PET-OMAD-S+D3(BJ) (machine-learned potential) gives VLiMgO4 [No. 63] a V/N of 10.4 Å³/atom. Experiment gives it a volume of 10.80 Å³/atom (293 K, diffraction). AM05 gives PtFe [No. 38] (remark: doubtful: it includes the strain energy of another functional's geometry) a formation energy from the elements of -0.09 eV atom⁻¹. Measurements on PtFe (P4/mmm) find a formation enthalpy of -45.9 kJ/mol (give or take 0.02). GGA-PBEsol gives SrAg2PbS4 [I-42m] a formation energy from the elements of -0.63 eV atom⁻¹. LDA predicts that ScYRb2Se4 [No. 10] (-1.2% uniaxial strain along [001]) has a theoretical band gap of 1.48 eV. r²SCAN+SOC predicts that InScLa2N [No. 123] has a DOS within ~0.4 eV of EF of 0.734 states/eV per atom. r²SCAN predicts that In4BAsP2Sb2 [Cm] has a V/N of 26.2 Å³/atom. LDA predicts that K3HCl2 [No. 164] has a V/N of 25.6 Å³/atom. PET-MAD-S 1.6 (machine-learned potential) gives Mg2C3 [No. 12] (+3% biaxial strain in the (100) plane, other dimensions held) a wavenumber of the lowest-lying optical phonon at the Brillouin zone centre (negative if imaginary) of 205.8 cm⁻¹. PBEsol+DMFT gives L11 NiCu [No. 166] a largest screened d-shell local moment in the paramagnetic phase of 0.256 μB, a maximum instantaneous local moment of a d shell of 1.005 μB and a quasiparticle mass enhancement of 2.033. CHGNet 0.3.0+D3(BJ) (machine-learned potential) gives InSCl [No. 156] (remark: doubtful: it relaxed to a cell whose proportions differ from the given one's by over 8%) a V/N of 27.6 Å³/atom. r²SCAN+D3(BJ) gives alpha-Ge (at 2 GPa) a V/N of 22.0 Å³/atom. In the lab, Ge (Fd-3m) at ambient pressure shows a volume of 22.64 Å³/atom (298 K, diffraction). r²SCAN predicts that AuAl [No. 187] (1 + 1 superlattice) has a D_calc of 10.83 g cm⁻³, an average nearest-neighbor distance ⟨dNN⟩ of 2.671 Å, a lattice constant a of 3.211 Å, a c of 3.847 Å, a mean Al–neighbor distance (12 nearest neighbors) of 2.941 Å and a mean Au–neighbor distance (12 nearest neighbors) of 2.941 Å. Experimentally, AuAl (monoclinic B31, P21/m) has a density of 10.7 g/cm³.